Simulation summary

[optB86b-vdW] L12 PdCu3 (Pm-3m): cell volume per atom = 13 Å3/atom [observed: volume = 12.56 Å³/atom (diffraction)]
[HSE06] As1 Bi1 Cu1 K4 Li1 (Cm): cell volume per atom = 33 Å3/atom
[MACE-MPA-0+D3(BJ) (machine-learned potential)] C4H6I2N2Zn (Cmcm), at a pressure of 2 GPa: cell volume per atom = 15 Å3/atom [observed: C4H6I2N2Zn (Cmcm) at ambient pressure: volume = 17.37 Å³/atom (220 K, diffraction)]
[r²SCAN] Mg4 Pb1 S1 Se4 (R3m): cell volume per atom = 22 Å3/atom
[r2SCAN+rVV10] InAl3N3Sb (P3m1): cell volume per atom = 15 Å3/atom
[HSE06] SrTlO6Br (P312) (remark: doubtful: two programs disagree under PBEsol): cell volume per atom = 15 Å3/atom
[r2SCAN+rVV10] Co1 Ir3 (Pm-3m): cell volume per atom = 13 Å3/atom
[GGA-PBEsol] Ta1 Ti4 V2 W2 (C2/m): cell volume per atom = 16 Å3/atom
[r²SCAN] RbZn4P3 (R-3m): cell volume per atom = 21 Å3/atom [observed: RbZn4P3 (P4/mmm): volume = 20.74 Å³/atom (200 K, diffraction)]
[CHGNet 0.3.0 (machine-learned potential)] Co1 Ga1 Lu1 O4 (Cm), at a pressure of 3 GPa: cell volume per atom = 12 Å3/atom
[MACE-MPA-0 (machine-learned potential)] Cd1 O8 Zn7 (P3m1): cell volume per atom = 13 Å3/atom
[MACE-MPA-0 (machine-learned potential)] Ti2CoNi2Si4 (P-3m1): cell volume per atom = 14 Å3/atom
[r²SCAN] As2 Ba1 O6 (C2/c): cell volume per atom = 14 Å3/atom
[SevenNet-0 (machine-learned potential)] Br6 Os1 Tl1 (R-3m) (remark: doubtful: it relaxed to a cell whose proportions differ from the given one's by over 8%): cell volume per atom = 35 Å3/atom
[GGA-PBEsol] Ge3 Ni1 Pd3 Ti2 (Amm2): cell volume per atom = 15 Å3/atom
[r²SCAN] Ba1 Ca1 Te2 (P4/mmm): cell volume per atom = 39 Å3/atom
[HSE06] Cu2GeSe3 (Cm): cell volume per atom = 22 Å3/atom [observed: Cu2GeSe3 (Cc): volume = 21.48 Å³/atom (293 K, diffraction)]
[HSE06] KTlCl2 (R-3m): cell volume per atom = 33 Å3/atom
[PET-OMAD-S+D3(BJ) (machine-learned potential)] BaSrCa4P2As2 (I4mm): cell volume per atom = 33 Å3/atom
[GGA-PBEsol] Ta3B2 (P4/mbm), -3% biaxial strain in the (110) plane: cell volume per atom = 12 Å3/atom
[PET-OMAD-S (machine-learned potential)] Mg2V2O7 (P-1), -3% biaxial strain in the (001) plane: cell volume per atom = 12 Å3/atom [observed: unstrained Mg2V2O7 (P-1): volume = 12.13 Å³/atom (diffraction)]
[SOGGA] Ag2 Ca2 Pb1 Sn3 (Cm), at a pressure of 0.5 GPa: cell volume per atom = 24 Å3/atom
[EAM (force field)] W3MoCu2Al10 (P4/mmm): cell volume per atom = 16 Å3/atom
[HSE12s] wurtzite indium antimonide, [0001] axis strained uniaxially by -1.2%: cell volume per atom = 35 Å3/atom [observed: unstrained InSb (F-43m): volume = 33.85 Å³/atom (diffraction)]